DFT results

Compound; Space group; System; Method; Remark; Result; expt.
V2W; I4/mmm; on the lattice of Ta2W; HSE; -; lowest optical phonon at the zone centre (negative if imaginary) 106.9 cm⁻¹; -
OsFeP4; P2/m; -; HSE; -; calculated band gap 1.37 eV; -
LaInC; P4/nmm; on the lattice of LaInO; GGA-PBEsol; doubtful; density of states within about 0.2 eV of the Fermi level 0.841 states/eV per atom; -
NaAlS2; I-42d; -; r²SCAN; -; "lowest optical phonon at the zone centre (negative if imaginary) 100.5 cm⁻¹; mean electronic relative permittivity 3.755; long-wavelength refractive index (mean over directions) 1.938; birefringence (extraordinary less ordinary index) 0.004"; -
beta-MoNi4; -; -1.5% biaxial strain in the (001) plane; AM05; -; calculated band gap 0.00 eV; unstrained MoNi4 (I4/m): band gap = 0 eV (metallic, no gap)
Ru2PtAl3; P4/mmm; -; r²SCAN; -; "density of states within about 0.2 eV of the Fermi level 0.406 states/eV per atom; Drude plasma energy (mean over directions) 5.603 eV; Drude plasma energy (in the basal plane) 6.108 eV; Drude plasma energy (along c) 4.423 eV; resistivity times mean free path, ρλ (mean over directions) 11.71 10⁻¹⁶ Ω m²; resistivity times mean free path, ρλ (in the basal plane) 9.418 10⁻¹⁶ Ω m²"; -
SrO2; Cmcm; -3% uniaxial strain along [100]; r²SCAN; -; "energy relative to the unstrained cell 0.513 meV/atom; uniaxial stress, positive in tension -0.307 GPa"; -
Ge2SnS2Te; P3m1; -; GGA-PBEsol; doubtful: it relaxed to a cell whose proportions differ from the given one's by over 8%; mean electron effective mass 0.10 m_e; -